First-principles data

1. B4P2AsSb [Amm2]: PBEsol volume per atom 13.5 Å³ per atom
2. LiFe5 [P4/mmm]: PBEsol (remark: doubtful) volume per atom 11.1 Å³ per atom
3. Ni2PtSi4 [R-3m], at 6 GPa: GFN1-xTB (tight binding) volume per atom 14.4 Å³ per atom
4. ordered HgSe0.75S0.25 [P-43m]: r2SCAN volume per atom 28.8 Å³ per atom
5. GaAlBaSe4 [Ama2]: SOGGA11 volume per atom 35.2 Å³ per atom
6. Hf2Mg [C2/m]: r2SCAN volume per atom 22.5 Å³ per atom
7. CdBe4S2Se3 [Imm2]: rVV10 volume per atom 18.4 Å³ per atom
8. CoMn3Ni4 [P4/mmm], +0.8% uniaxial strain along [110]: PBEsol (remark: not the ground state) volume per atom 10.5 Å³ per atom
9. ordered Ta2Mo0.5W2.5 [P4/mmm]: PBEsol volume per atom 16.3 Å³ per atom
10. La4PtIn3 [Pmm2]: vdW-DF2 volume per atom 33.6 Å³ per atom
11. ordered Zn0.2Hg0.8S0.4Te0.6 [R3m]: PET-OMat-S (machine-learned potential) volume per atom 31.4 Å³ per atom
12. Co2PrB2 [I4/mmm]: PBEsol volume per atom 11.9 Å³ per atom
13. SnPAsO6 [P312]: r2SCAN volume per atom 11.7 Å³ per atom
14. Nb2Ta2CN [P3m1], -1% biaxial strain in the (11-20) plane: PET-OMat-S (machine-learned potential) volume per atom 13.8 Å³ per atom
15. TlPtHfLi [F-43m]: r2SCAN+rVV10 volume per atom 17.1 Å³ per atom
16. TiO2-B, +1% uniaxial strain along [010]: GFN1-xTB (tight binding) volume per atom 10.6 Å³ per atom [observed: unstrained TiO2 (P42/mnm): volume 10.38 Å³/atom (diffraction)]